Calculated properties

Compound  Symmetry  Case  Theory  Remark  Result  measured
MoSeTe  P3m1  -  rev-vdW-DF2  -  lattice parameter a 3.418 angstrom; unit cell dimension c 27.07 angstrom; calculated density 7.334 g cm⁻³; mean distance to the closest neighbouring atom 2.611 angstrom; mean interlayer spacing ⟨d⟩ 6.769 angstrom  -
InGaAlAs₃  Imm2  -  GGA-PBE  -  lattice parameter a 4.158 angstrom; b lattice parameter 4.164 angstrom; unit cell dimension c 17.68 angstrom; calculated density 4.734 g cm⁻³; mean distance to the closest neighbouring atom 2.523 angstrom; shortest interatomic distance 2.493 angstrom  -
HgZn₅S₃Se₃  P3m1  substitutional Al impurity at the Zn site (Al_Zn) (site 5 of 5), 20% Al doping  GGA-PBEsol  -  lattice parameter a 4.005 angstrom; unit cell dimension c 19.30 angstrom; mean distance between the dopant and its 4 nearest neighbours 2.438 angstrom; change in cell volume per atom 2.700 %  -
AgIO3  P63  -  r²SCAN  -  lattice parameter a 5.913 angstrom; unit cell dimension c 5.579 angstrom  -
CuAl2SiN4  P-6m2  -  GGA-PBEsol  -  lattice parameter a 3.175 angstrom; unit cell dimension c 9.128 angstrom; calculated density 4.201 g cm⁻³; mean distance to the closest neighbouring atom 1.874 angstrom; shortest interatomic distance 1.833 angstrom  -
Cd2SeTe  P-4m2  under -2.4% of biaxial strain in the (001) plane  GGA-PBEsol  -  lattice parameter a 4.351 angstrom; unit cell dimension c 6.478 angstrom  -
NbP  I4₁md  -  r²SCAN  -  lattice parameter a 3.336 angstrom; unit cell dimension c 11.45 angstrom; calculated density 6.457 g cm⁻³; mean distance to the closest neighbouring atom 2.537 angstrom; shortest interatomic distance 2.537 angstrom  a = 3.335, c = 11.379 Å (non-centrosymmetric tetragonal, 300 K, powder XRD), density 6.5 g/cm³ (tetragonal, 298 K)
TiVSi₄  P2₁/m  substitutional Mo impurity at the vanadium site (Mo_V), site fraction 1/4  GGA-PBE  -  lattice parameter a 6.879 angstrom; b lattice parameter 3.578 angstrom; unit cell dimension c 6.980 angstrom; mean distance between the dopant and its 10 nearest neighbours 2.666 angstrom; change in cell volume per atom 0.976 %  -
α-NaH₂N  Fddd  -  GGA-PBEsol  doubtful  lattice parameter a 7.851 angstrom  a = 8.949, b = 10.456, c = 8.061 Å (on the paper's own axes)
ordered Na₀.₅Li₀.₅NbO₃  R3  substitutional Sn impurity at the Nb site (Sn_Nb) (site 1 of 2), site fraction 1/8  GGA-PBE  -  lattice parameter a 5.415 angstrom; unit cell dimension c 14.01 angstrom; mean distance between the dopant and its 3 nearest neighbours 2.056 angstrom; change in cell volume per atom 0.894 %  -
C15 NaAu₂  -  substitutional Ag impurity at the Au site (Ag_Au), site fraction 1/16  GGA-PBE  -  lattice parameter a 7.940 angstrom; mean distance between the dopant and its 6 nearest neighbours 2.801 angstrom; change in cell volume per atom 0.136 %  -
LaSb  -  (001) thin film, slab thickness of about 13 Å  GGA-PBE  -  lattice parameter a 4.627 angstrom; mean distance to the closest neighbouring atom 3.231 angstrom; thickness t measured between outermost atomic centres 9.903 angstrom  -
Al₃B₄N₆P  Imm2  substitutional C impurity at the N site (C_N) (site 4 of 6), 16.7% C doping  GGA-PBE  -  lattice parameter a 2.809 angstrom; b lattice parameter 2.955 angstrom; unit cell dimension c 29.90 angstrom; mean distance between the dopant and its 4 nearest neighbours 1.660 angstrom; change in cell volume per atom 3.093 %  -
Ir4In5Ga3  P-43m  -  r²SCAN  -  lattice parameter a 6.193 angstrom  -
ordered Bi₂Te₀.₅Se₀.₅  P-3m1  -  GGA-PBEsol  -  lattice parameter a 4.253 angstrom; unit cell dimension c 24.27 angstrom  -
Ru₅Ir  R32  substitutional Pt impurity at the Ir site (Pt_Ir), site fraction 1/4  r²SCAN  -  lattice parameter a 4.703 angstrom; unit cell dimension c 12.87 angstrom; mean distance between the dopant and its 12 nearest neighbours 2.700 angstrom; change in cell volume per atom 0.282 %  -
ordered Mg₀.₂Cd₀.₄Zn₀.₄O  R3m  -  GGA-PBE  -  lattice parameter a 3.387 angstrom; unit cell dimension c 42.53 angstrom  -
Li2MnO2  P-3m1  -  GGA-PBEsol  -  lattice parameter a 3.167 angstrom; unit cell dimension c 5.234 angstrom  a = 3.195, c = 5.303 Å (diffraction)
zinc-blende MgSe  F-43m  substitutional I impurity at the Se site (I_Se), 3.7% I doping  r²SCAN  -  lattice parameter a 5.961 angstrom; mean distance between the dopant and its 4 nearest neighbours 2.914 angstrom; change in cell volume per atom 1.106 %  -
ordered Sn₀.₁Si₀.₄Ge₀.₅  Cm  -  GGA-PBEsol  -  lattice parameter a 6.930 angstrom; b lattice parameter 4.001 angstrom; unit cell dimension c 16.56 angstrom  -
rhombohedral Sb2Te3  R-3m  -  r²SCAN+D3(BJ)  -  lattice parameter a 4.282 angstrom  a = 4.275, c = 30.49 Å (300 K)
InAs  -  substitutional Zn impurity at the In site (Zn_In), site fraction 1/16  GGA-PBEsol  -  lattice parameter a 6.045 angstrom; mean distance between the dopant and its 4 nearest neighbours 2.458 angstrom; change in cell volume per atom -1.641 %  -
Sc₃InGa₂N₆  Cm  -  r²SCAN  -  lattice parameter a 16.17 angstrom; b lattice parameter 3.150 angstrom; unit cell dimension c 5.466 angstrom  -
TiSnO4  F-43m  Al substituting for Ti, 1 in 4  GGA-PBEsol  -  lattice parameter a 8.567 angstrom; mean distance between the dopant and its 4 nearest neighbours 1.737 angstrom; change in cell volume per atom -1.398 %  -